polydymite (Ni3S4) by BLYP -> a-axis lattice constant 9.671 angstrom [experiment: a = 9.48 Å]
ScPd (space group Pm-3m) by optB88-vdW -> a-axis lattice constant 3.298 angstrom [experiment: a = 3.283 Å (CsCl type)]
Tl2Te (space group C2/c) by optB86b-vdW -> a-axis lattice constant 15.841 angstrom, lattice constant b 9.016 angstrom, c-axis lattice parameter 31.375 angstrom, β 100.58 degrees
hP12-WB2 (space group P63/mmc) by HSEsol -> a-axis lattice constant 2.995 angstrom, c-axis lattice parameter 13.821 angstrom [experiment: a = 2.984, c = 13.886 Å (polycrystal, powder XRD)]
melilite-type Ca2ZnSi2O7 by HSE06 -> a-axis lattice constant 7.834 angstrom, c-axis lattice parameter 5.011 angstrom [experiment: a = 7.828, c = 5.014 Å (diffraction)]
V (space group Im-3m) by LAK -> a-axis lattice constant 3.076 angstrom [experiment: a = 3.04 Å (bcc, 298 K)]
La10OSe14 (space group I41/acd) by BEEF-vdW -> a-axis lattice constant 16.094 angstrom, c-axis lattice parameter 21.314 angstrom [experiment: a = 15.888, c = 21.014 Å (153 K, diffraction)]
Ba2TiO4 (space group P21/c) by optB86b-vdW -> a-axis lattice constant 6.116 angstrom, lattice constant b 7.662 angstrom, c-axis lattice parameter 11.825 angstrom, β 117.47 degrees
cotunnite-type BaI2 by LDA -> a-axis lattice constant 8.641 angstrom, lattice constant b 5.123 angstrom, c-axis lattice parameter 10.448 angstrom [experiment: a = 8.922, b = 5.304, c = 10.695 Å (diffraction, on the paper's own axes)]
CsOH (space group Cmc21) by HSEsol -> a-axis lattice constant 4.295 angstrom, lattice constant b 11.186 angstrom, c-axis lattice parameter 4.395 angstrom
CaSnO3 (space group Pnma) by r2SCAN -> a-axis lattice constant 5.685 angstrom, c-axis lattice parameter 5.512 angstrom [experiment: a = 3.93 Å (E2_1 (perovskite type), on the paper's own axes)]
CsNO3 (space group P31) by vdW-DF3-opt2 -> a-axis lattice constant 10.766 angstrom, c-axis lattice parameter 7.637 angstrom [experiment: a = 10.95, c = 7.8 Å (diffraction)]
layered monoclinic GeS2 by r2SCAN -> a-axis lattice constant 6.790 angstrom, lattice constant b 16.314 angstrom, c-axis lattice parameter 12.083 angstrom, β 91.14 degrees [experiment: a = 6.695, b = 16.037, c = 11.423 Å (monoclinic layered, single crystal, 300 K, single-crystal X-ray diffraction, on the paper's own axes)]
CsCl-type RhGa by r2SCANh -> a-axis lattice constant 2.993 angstrom [experiment: a = 3.01 Å (CsCl type)]
cubic Ag3PO4 by HSEsol -> a-axis lattice constant 5.969 angstrom [experiment: a = 6.026 Å (diffraction)]
rock-salt LaS (space group Fm-3m) by optB88-vdW -> a-axis lattice constant 5.880 angstrom [experiment: a = 5.85 Å]
orthorhombic GdAlO3 by optB86b-vdW -> a-axis lattice constant 5.328 angstrom, lattice constant b 7.464 angstrom, c-axis lattice parameter 5.257 angstrom [experiment: a = 5.305, b = 7.449, c = 5.254 Å (295 K, diffraction, on the paper's own axes)]
KYbW2O8 (space group C2/c) by AM05 -> a-axis lattice constant 10.715 angstrom, lattice constant b 10.344 angstrom, c-axis lattice parameter 7.486 angstrom, β 130.97 degrees
Cu2MgSiS4 (space group Pmn21) by optB86b-vdW -> a-axis lattice constant 7.560 angstrom, lattice constant b 6.412 angstrom, c-axis lattice parameter 6.188 angstrom [experiment: a = 7.563, b = 6.448, c = 6.179 Å (single crystal, single-crystal X-ray diffraction, on the paper's own axes)]
ScAlO3 perovskite by B3LYP -> a-axis lattice constant 5.238 angstrom, lattice constant b 7.283 angstrom, c-axis lattice parameter 4.957 angstrom [experiment: a = 5.232, b = 7.205, c = 4.937 Å (283 K, diffraction, on the paper's own axes)]
LiOH (space group P4/nmm) by RPBE (remark: it relaxed far from the starting structure) -> a-axis lattice constant 3.653 angstrom, c-axis lattice parameter 5.358 angstrom [experiment: a = 3.553, c = 4.348 Å]
RuO2 (space group Pa-3) by revPBE+D3 -> a-axis lattice constant 4.853 angstrom [experiment: a = 4.859 Å (time-of-flight neutron powder diffraction)]
Heusler Ru2MnSi (space group Fm-3m) by PBE0 -> a-axis lattice constant 5.886 angstrom [experiment: a = 5.887 Å (L21, 298 K)]
CeCoIn5 (space group P4/mmm) by LDA -> a-axis lattice constant 4.506 angstrom, c-axis lattice parameter 7.342 angstrom [experiment: a = 4.601, c = 7.54 Å (tetragonal)]
merenskyite (PdTe2) by LAK -> a-axis lattice constant 4.168 angstrom, c-axis lattice parameter 5.493 angstrom [experiment: a = 4.037, c = 5.132 Å (merenskyite)]
KSb (space group P21/c) by rev-vdW-DF2 -> a-axis lattice constant 7.168 angstrom, lattice constant b 6.966 angstrom, c-axis lattice parameter 13.371 angstrom, β 115.14 degrees [experiment: a = 7.156, b = 6.917, c = 13.355 Å (diffraction, on the paper's own axes)]
wurtzite ZnS (space group P63mc) by rVV10 -> a-axis lattice constant 3.852 angstrom, c-axis lattice parameter 6.330 angstrom [experiment: a = 3.814, c = 6.257 Å (wurtzite)]
bixbyite In2O3 by vdW-DF3-opt2 -> a-axis lattice constant 10.208 angstrom [experiment: a = 10.117 Å (C-rare earth, 298 K)]
TaNi3 (space group P21/m) by BEEF-vdW -> a-axis lattice constant 4.563 angstrom, lattice constant b 5.147 angstrom, c-axis lattice parameter 8.683 angstrom, β 100.80 degrees [experiment: a = 4.532, b = 5.125, c = 8.632 Å (quoted cell, on the paper's own axes)]
CsLu7Se11 (space group Cmce) by r2SCAN+D3 -> a-axis lattice constant 15.812 angstrom, lattice constant b 13.810 angstrom, c-axis lattice parameter 19.448 angstrom [experiment: a = 15.849, b = 13.858, c = 19.509 Å (293 K, diffraction, on the paper's own axes)]
K3GdF6 (space group P21/c) by optB86b-vdW -> a-axis lattice constant 6.331 angstrom, lattice constant b 6.619 angstrom, c-axis lattice parameter 10.890 angstrom, β 124.20 degrees [experiment: a = 6.376, b = 6.592 Å (single crystal, single-crystal X-ray diffraction, on the paper's own axes)]
sigma-phase Ta2Al by vdW-DF3-opt2 -> a-axis lattice constant 9.881 angstrom, c-axis lattice parameter 5.184 angstrom [experiment: a = 9.828, c = 5.232 Å (Nb2Al type)]